In4GaSb3Te3 (Pmm2, no. 25) by r2SCAN => volume 35 Å³ per atom
VSTe (P3m1, no. 156) by rVV10 => volume 23 Å³ per atom
B3P2N (Cmcm, no. 63) by rVV10 => volume 14 Å³ per atom
Cd6SSe2Te3 (Pm, no. 6) by HISS => volume 31 Å³ per atom
Mn2FeCo3Si6 (C2/m, no. 12) by optPBE-vdW => volume 11 Å³ per atom
Sc6O (P-31m, no. 162), ε_[0001] = -3%, uniaxial by HSE06 => volume 21 Å³ per atom
Rb2LiIrF6 (Fm-3m, no. 225) by rev-vdW-DF2 => volume 14 Å³ per atom
Ru2Ga3 (I4/mmm, no. 139), ε_[100] = +1.5%, uniaxial by HISS => volume 14 Å³ per atom
BaSr3S4 (P4/mmm), at 2 GPa by PBEsol => volume 27 Å³ per atom
BaMg4Sn2Si (P4/mmm, no. 123) by r²SCAN+SOC => volume 26 Å³ per atom
MgCd2Hg2Se5 (Imm2, no. 44) by LDA => volume 27 Å³ per atom
As2Se3 (P-3m1, no. 164) by rev-vdW-DF2 => volume 24 Å³ per atom; vs experiment: As2Se3 (P21/c): volume = 25.93 Å³/atom (diffraction)